Simulation summary

* chromium(III) fluoride (CrF$_{3}$) [R$\bar{3}$c], FM spin arrangement: rSCAN total magnetic moment per atom 0.8 μB/atom
* aluminum niobium nitride (Al$_{3}$Nb$_{3}$N$_{8}$) [P$\bar{6}$], at 15 gigapascals: PET-OMAD-S (machine-learned potential) volume per atom 13 A^3/atom
* intermetallic Mn$_{2}$PtNi$_{5}$ [Pmmm]: WC total magnetic moment per atom 1.1 μB/atom
* Ti3HfCP3 [R3m], -3% uniaxial strain along [0001]: DFT-PBE volume per atom 15 A^3/atom
* magnesium sulfide (MgS) [P6$_{3}$mc], under biaxial strain of +2% in the (0001) plane: PBE+D3(BJ) electron effective mass m* 0.26 m₀
* SnSb$_{2}$Te$_{4}$, two-dimensional (2D) nanosheet, +3% in-plane biaxial strain: revPBE+D3 (remark: doubtful: the k-points may have missed a band edge, or a crossing of bands) E$_{vac}$ − E$_{VBM}$ 4.9 eV
* scandium copper indium oxide (ScCu$_{2}$InO$_{4}$) [P$\bar{3}$m1]: DFT-PBEsol volume per atom 13 A^3/atom
* Ga2AlBN4 [Pm], -2% biaxial strain in the (001) plane: HSE06@PBE calculated bandgap energy 3.5 eV
* Sr2GdMoO6 [P21/c]: PBE+U formation energy per atom -3.1 eV/atom
* Mo5RuAl2 [P-4m2]: DFT-PBE (remark: doubtful: it includes the strain energy of another functional's geometry) formation energy per atom -0.2 eV/atom
* 39R-SiC [R3m], +3% biaxial strain in the (0001) plane: GFN1-xTB (tight binding) directionally averaged hole effective mass (harmonic mean) 0.761 m₀; vs experiment: unstrained SiC (6H, P63mc): hole mass 1 m_e (single overall value)
* barium yttrium lithium oxide (BaYLi$_{2}$O$_{5}$) [P4/mmm]: MACE-MPA-0 (machine-learned potential) (remark: doubtful: it relaxed to a cell whose proportions differ from the given one's by over 8%) lowest optical-branch frequency at the BZ center (negative for an imaginary mode) 69.01 1/cm
* indium gallium aluminum antimonide (In$_{2}$GaAlSb$_{4}$) [Pmm2]: DFT-PBE a 4.545 Å, lattice parameter b 9.089 Å, unit-cell edge length c 6.434 Å, D$_{calc}$ 5.081 g/cm3, average nearest-neighbor distance ⟨d$_{NN}$⟩ 2.753 Å
* magnesium gallium aluminum oxide (MgGaAlO$_{4}$) [Imma], -1.6% axial strain in the [100] direction: DFT-PBEsol energy relative to the unstrained structure 2.181 meV atom⁻¹, uniaxial normal stress (compression negative) -4.117 GPa
* Hf2TiVS8 [Pm]: DFT-PBE formation energy per atom -1.1 eV/atom
* HZO (HfZrO$_{4}$) [Pc], +0.75% axial strain in the [001] direction: DFT-PBEsol volume per atom 12 A^3/atom
* intermetallic TiMo$_{3}$Fe$_{8}$ [P3m1]: PET-OMat-S (machine-learned potential) (remark: without LO-TO splitting) highest Γ-point phonon frequency 368 1/cm
* molybdenum (Mo): MACE-MPA-0 (machine-learned potential) polycrystalline shear modulus in the Voigt-Reuss-Hill approximation 109.5 GPa, polycrystalline Young's modulus (Hill) 293.5 GPa, single-crystal elastic constant C11 515.8 GPa, single-crystal elastic constant C12 202.8 GPa, single-crystal elastic constant C44 85.86 GPa, VRH Poisson's ratio 0.341; vs experiment: shear modulus 120 GPa (bcc), Young's modulus 330 GPa (annealed), C11 463.7 GPa (bcc, 298 K), C12 176 GPa (single crystal, 293 K, ultrasonic), C44 109 GPa (single crystal, 293 K), Poisson's ratio 0.307
* SnGeS2 [P4/mmm]: DFT (r2SCAN) volume per atom 22 A^3/atom
* cesium iridium platinum fluoride (Cs$_{4}$IrPtF$_{12}$) [P$\bar{3}$m1]: SevenNet-l3i5 (machine-learned potential) incompressibility 15 GPa
* MgZnO2 [P3m1], -2.25% biaxial strain in the (0001) plane: GW (G0W0@PBEsol) calculated E$_{g}$^dir 3.626 eV; vs experiment: MgZnO2 (alloy, P63mc): band gap 4.5 eV (film)
* Ir$_{4}$GeSi$_{3}$ [R3]: MACE-MPA-0 (machine-learned potential) polycrystalline shear modulus in the Voigt-Reuss-Hill approximation 94.41 GPa, polycrystalline Young's modulus (Hill) 253.9 GPa, single-crystal elastic constant C11 410.0 GPa, single-crystal elastic constant C12 206.1 GPa, single-crystal elastic constant C13 203.2 GPa, single-crystal elastic constant C33 403.7 GPa
* ZnMn3Te4 [P-3m1]: DFT-PBE D$_{calc}$ 6.659 g/cm3, average nearest-neighbor distance ⟨d$_{NN}$⟩ 2.841 Å, a 4.213 Å, mean distance d$_{avg}$ of the 8 nearest atoms from the Zn site 2.946 Å
* lead bismuth telluride (PbBi$_{2}$Te$_{4}$), two-dimensional (2D) nanosheet: DFT (r2SCAN) conduction band minimum below the vacuum level 4.3 eV